First-principles data

With DFT-PBEsol, we obtain for hexagonal lithium peroxide in P6$_{3}$/mmc (uniaxial strain ε = -1.5% along [11-20]) a min. optical phonon freq. at Γ (imag. as negative) of 131.5 1/cm and a lattice contribution to the thermal conductivity normal to the c axis at 300 K of 7.154 W m⁻¹ K⁻¹.
With SevenNet-0 (machine-learned potential), we obtain for Sn$_{3}$GaC$_{3}$N in Pm a cell volume per atom of 15.4 Å^3/atom.
With LDA+U, we obtain for spinel Ti$_{2}$MgO$_{4}$ (+3% biaxial strain parallel to (110)) a DOS within ~0.4 eV of E$_{F}$ of 0.571 states/eV per atom.
Calculations on Al$_{2}$YSc$_{2}$N$_{5}$ in R3m (+1.5% biaxial strain parallel to (0001)) with DFT-HSE06 yield a min. optical phonon freq. at Γ (imag. as negative) of 113.0 1/cm.
Calculations on CrNiP in P-62m with SevenNet-l3i5 (machine-learned potential) yield a maximum phonon frequency at Γ (simulation cell) of 406.5 1/cm.
Calculations on CaTiPd2 in P4/mmm with DFT-PBEsol yield a DOS within ~0.2 eV of E$_{F}$ of 0.757 states/eV per atom, a ħω_p (directional average) of 4.121 eV, an unscreened plasma energy in the basal plane of 4.594 eV, a c-axis Drude plasma frequency of 2.957 eV, a ρ$_{0λ}$ averaged over transport directions of 12.29 10⁻¹⁶ Ω m² and a basal-plane ρλ of 10.65 10⁻¹⁶ Ω m².
Calculations on Mn$_{2}$Au$_{3}$ in I4/mmm with DFT-r2SCAN (remark: not the ground state) yield a cell volume per atom of 16.7 Å^3/atom.
With DFT-r2SCAN, we obtain for VTa$_{2}$N$_{3}$ in Cm a cell volume per atom of 10.1 Å^3/atom.
Calculations on ZnHgMg$_{2}$S$_{4}$ in I-42m with MACE-MPA-0 (machine-learned potential) yield a cell volume per atom of 23.3 Å^3/atom.
Calculations on PbSnCaTe$_{3}$ in Imm2 with r2SCAN+SOC yield a computed smallest valence-to-conduction band gap at the same k-point of 0.612 eV.
Calculations on Sb₂SSeTe in No. 11 with r2SCAN+D3(BJ) yield a cell volume per atom of 28.9 Å^3/atom.
Calculations on platinum diantimonide in Fm-3m with DFT-HSE06 yield a cell volume per atom of 23.7 Å^3/atom. In experiments on PtSb2 (Pa-3), the volume is 22.28 Å³/atom (diffraction).
Calculations on ZrLiRbF$_{6}$ in P312 with DFT-PBEsol (remark: doubtful) yield a direction-averaged hole mass m$_{h}$ (harmonic mean) of 5.878 m₀.
Calculations on Al$_{3}$Rh$_{2}$Ti in Pm with DFT-PBEsol yield a longitudinal sound velocity v$_{l}$ (polycrystalline) of 5.949 km/s, an isotropic aggregate V$_{S}$ of 2.972 km/s and a θ$_{D}$^el of 407.9 K.
Calculations on Cu3Au-type Ir$_{3}$V (pressurized to 9 GPa) with DFT-HSE06 yield a min. optical phonon freq. at Γ (imag. as negative) of 130.5 1/cm.
With SevenNet-0 (machine-learned potential), we obtain for LuSbS$_{4}$ in C2/c a G$_{Hill}$ of 15.39 GPa, a modulus of elasticity (Hill average) of 42.66 GPa, a polycrystalline Poisson's ratio ν (Hill average) of 0.386, a longitudinal sound velocity v$_{l}$ (polycrystalline) of 3.982 km/s, an isotropic aggregate V$_{S}$ of 1.715 km/s and a θ$_{D}$^el of 204.4 K.
Calculations on Ni$_{4}$LuGe in F-43m with DFT-HSE06 yield a min. optical phonon freq. at Γ (imag. as negative) of 47.55 1/cm.
Calculations on FeLaF$_{6}$ in Fm-3m (+0.8% biaxial strain parallel to (110)) with PET-OMat-S (machine-learned potential) yield a cell volume per atom of 19.9 Å^3/atom.
Calculations on ZrO2 in Pnma with DFT-r2SCAN yield a cell volume per atom of 11.8 Å^3/atom. Experiment gives ZrO2 (P21/c) a volume of 11.72 Å³/atom (diffraction).
With DFT-r2SCAN, we obtain for La2Co4Sb3As in Amm2 (remark: without LO-TO splitting) a highest Γ-point phonon frequency of 261 1/cm.
Calculations on ZnCuAgSiS$_{4}$ in I-4 with DFT-PBEsol yield a ΔH$_{f}$ of -0.53 eV atom⁻¹.
Calculations on BaZrF6 in Cmme with DFT-HSE06 yield a computed smallest valence-to-conduction band gap at the same k-point of 8.871 eV.
With DFT-r2SCAN, we obtain for Ru$_{5}$V$_{2}$W in Fmm2 a volumetric mass density of 11.87 g/cm^3, an average nearest-neighbor distance ⟨d$_{NN}$⟩ of 2.542 Å, an a of 5.551 Å, a b of 8.661 Å, a lattice parameter c of 9.212 Å and an average distance from the V site to its 12 nearest neighbors of 2.705 Å.
With optPBE-vdW, we obtain for NbSiSe in P4/nmm a cell volume per atom of 19.2 Å^3/atom.
Calculations on InAu$_{2}$Y in Fm-3m (in the unit cell of ZrAu$_{2}$In) with WC yield a min. optical phonon freq. at Γ (imag. as negative) of 91.64 1/cm.
Calculations on Al$_{2}$Ru in Fddd ((001) biaxial strain, ε$_{∥}$ = -3%, ε$_{⊥}$ = 0) with DFT-HSE06 yield a computed smallest valence-to-conduction band gap at the same k-point of 1.863 eV, an energy relative to the unstrained structure of 37.24 meV/atom and a mean in-plane stress (negative in compression) of -15.84 GPa.
Calculations on Pt$_{3}$Ta$_{4}$ in P6/mmm with PET-OMat-S (machine-learned potential) (remark: without LO-TO splitting) yield a highest Γ-point phonon frequency of 271 1/cm.
Calculations on ZrAg2In in P4mm with PET-OMAD-S (machine-learned potential) yield an elastic constant C$_{44}$ of 58.83 GPa, a polycrystalline Poisson's ratio ν (Hill average) of 0.363, a longitudinal sound velocity v$_{l}$ (polycrystalline) of 3.914 km/s, an isotropic aggregate V$_{S}$ of 1.816 km/s and a θ$_{D}$^el of 228.3 K.
Calculations on Al$_{3}$IrTi in P3m1 with r2SCAN-L yield a DOS within ~0.2 eV of E$_{F}$ of 0.587 states/eV per atom.
With MACE-MPA-0 (machine-learned potential), we obtain for Sn$_{2}$AlGaCo$_{4}$ in Pmmm a min. optical phonon freq. at Γ (imag. as negative) of 82.66 1/cm.
Calculations on AlPdTiLi in F-43m with DFT-HSE06 yield an effective mass of electrons of 1.54 m₀.
With DFT-HSE06, we obtain for LiRbBr$_{2}$ in Immm (pressurized to 3 GPa) a computed smallest valence-to-conduction band gap at the same k-point of 5.579 eV.